{"compound": "MoWSe₄", "space_group": "P-6m2", "method": "HSE06@PBE", "calculated smallest direct gap [eV]": 1.927, "measured": "MoWSe4 (alloy, P63/mmc): smallest direct gap = 1.56 eV (optical absorption at room temperature)"}
{"compound": "Mg₄CdO₅", "space_group": "I-4m2", "method": "B3LYP", "calculated smallest direct gap [eV]": 3.766}
{"compound": "ZnMgSiO₄", "space_group": "I2₁2₁2₁", "system": "under uniaxial strain of +1.5% in the [010] direction", "method": "DFT (PBE)", "calculated smallest direct gap [eV]": 3.635}
{"compound": "CuBr-IV", "space_group": "P4/nmm", "system": "+0.75% equibiaxial strain in (001)", "method": "HSE06 hybrid DFT", "remark": "doubtful: the cell may not be fully relaxed", "calculated smallest direct gap [eV]": 2.446, "measured": "unstrained CuBr (F-43m): band gap = 3.08 eV"}
{"compound": "In₄CdZnSe₈", "space_group": "C2", "system": "under uniaxial strain of +1% in the [001] direction", "method": "HSE06@PBE", "calculated smallest direct gap [eV]": 1.751}
{"compound": "InAlGa₂S₆", "space_group": "Cm", "method": "B3LYP", "calculated smallest direct gap [eV]": 2.290}
{"compound": "pyrochlore Ta₂Cd₂O₇", "system": "under +2.25% shear between [001] and [110]", "method": "DFT (PBEsol)", "calculated smallest direct gap [eV]": 2.359}
{"compound": "NaCl-type KBr", "method": "GW (G0W0 from PBEsol)", "calculated smallest direct gap [eV]": 6.966, "measured": "band gap = 7.4 eV"}